First-principles data

trigonal GaAl3P3As (P3m1) by r²SCAN -> volume per atom 21.0 Å3/atom
KInSe2 (R-3m) by r²SCAN -> volume per atom 27.4 Å3/atom [measured: KInSe2 (C2/c): volume = 31.17 Å³/atom (diffraction)]